DFT results

[r²SCAN+rVV10] HfGeTe (P4/nmm): reflectivity at 450 nm = 43 %, reflectivity at 550 nm = 37 %, reflectivity at 633 nm = 34 %, reflectivity at 650 nm = 33 %
[r²SCAN] tetragonal PtCa₂SrBa (P4/mmm, #123): mean imaginary part of the interband dielectric function from 800 to 2500 nm = 26
[r²SCAN] orthorhombic Al₃PtMgCa₂Ge₂ (Amm2, #38): real part of the dielectric constant at a wavelength of 633 nm = 7.8, imaginary part of the relative permittivity at 633 nm = 27
[r²SCAN+rVV10] orthorhombic PtRb₂S₂ (Cmc2₁, #36): volume per atom = 27 Å³ per atom [experiment: PtRb2S2 (Immm): volume = 26.33 Å³/atom (diffraction)]
[r²SCAN] tetragonal Ga₂MgSiAs₄ (I4̄2m, #121): bulk/shear modulus ratio = 1.75, longitudinal sound velocity = 5.24 km s⁻¹, transverse wave speed c_T = 2.98 km s⁻¹, mean sound velocity v_m = 3.31 km s⁻¹, Debye temp. = 346 K, minimum phonon thermal conductivity = 0.77 W/mK
[r²SCAN+U] monoclinic PuTlNa₂Cl₈ (P2/m, #10): volume per atom = 28 Å³ per atom
[r²SCAN] tetragonal ZnPdHf₂ (P4/mmm, #123): zz component of the Hf electric-field-gradient tensor in its principal axis system = -2.65 ×10²¹ V/m², EFG asymmetry parameter η at the Hf site = 0.00, abs(C_Q) for Hf = 216 MHz, highest zero-field quadrupole resonance frequency of the Hf nuclei = 46.3 MHz, zz component of the Pd electric-field-gradient tensor in its principal axis system = -6.73 ×10²¹ V/m², EFG asymmetry parameter η at the Pd site = 0.00
[r²SCAN] orthorhombic Ga₇Pd₅Ca (Imm2, #44): E_form = -0.6 eV per atom
[r²SCAN+rVV10] monoclinic C₂H₄O (P2₁/c, #14): slope of E_g versus pressure = 61.4 meV/GPa, calculated band gap volume deformation potential = -0.74 eV, calculated volume deformation potential of the minimum direct band gap = -1.10 eV, inverse volume compressibility = 12.0 GPa
[r²SCAN] orthorhombic Ga₅Au₂Ba (Immm, #71): interband part of Im ε(ω) at a photon energy of 3 eV = 13, interband part of Im ε(ω) at a photon energy of 5 eV = 4.4
[r²SCAN+rVV10] K3Sm2YSe6 (C2/m): electron band mass = 0.53 m_0
[HSE06] monoclinic CaNbP₂O₈ (C2/m, #12): maximum absolute site-projected moment within Nb spheres = 0.47 μ_B